Computed values

Crystal	Symmetry	System	Method	Remark	ω_max(Γ) [1/cm]	experimental value
Ge3Si	R3m	-	GFN1-xTB (tight binding)	without LO-TO splitting	322	-
CdCl2 (cadmium chloride)	No. 166	(0001) biaxial strain, ε∥ = +1.5%, ε⊥ = 0	PET-OMat-S+D3(BJ) (machine-learned potential)	without LO-TO splitting	214	-
B2 TiCo	No. 221	-	SevenNet-l3i5 (machine-learned potential)	without LO-TO splitting	117	-
InAlO3	No. 161	-	LDA	without LO-TO splitting	687	-
AlB2-type YB2	P6/mmm	-3% uniaxial strain along [11-20]	LDA	without LO-TO splitting	698	-
ThB12 (thorium dodecaboride)	No. 225	P = 5 GPa	r²SCAN	without LO-TO splitting	985	-
SnNbGe2	No. 156	-	PET-OMAD-S (machine-learned potential)	without LO-TO splitting	259	-
GeSiS2Se2	No. 5	+0.5% strain applied along the [001] axis	LDA	without LO-TO splitting	516	-
CdSiAs2 (cadmium silicon arsenide)	No. 122	with the lattice vectors of ZnSiAs2	GGA-PBEsol	without LO-TO splitting	436	-
cubic boron arsenide	-	-	GGA-PBE	without LO-TO splitting	679	highest zone-centre phonon 698 cm⁻¹ (zinc blende, single crystal, 294 K, Raman spectroscopy)
TiZr2VN4	No. 99	-	MACE-MPA-0 (machine-learned potential)	without LO-TO splitting	604	-
2H-germanium	-	+1% strain applied along the [11-20] axis	GGA-PBE	without LO-TO splitting	275	unstrained Ge (4-layer polytype, P63/mmc): highest zone-centre phonon 299 cm⁻¹ (powder, Raman)
HgSc2S4	No. 111	-	GGA-PBE	without LO-TO splitting	334	-
PtAg2Au3	No. 99	-	EAM (force field)	without LO-TO splitting	163	-
willemite-II silicon nitride	-	-3% biaxial strain parallel to (110)	GGA-PBEsol	without LO-TO splitting	992	unstrained Si3N4 (beta, P63/m): highest zone-centre phonon 1045 cm⁻¹ (ceramic, 300 K, micro-Raman)
Na2NiCoAs2	No. 115	-	PET-OMat-S (machine-learned potential)	without LO-TO splitting	239	-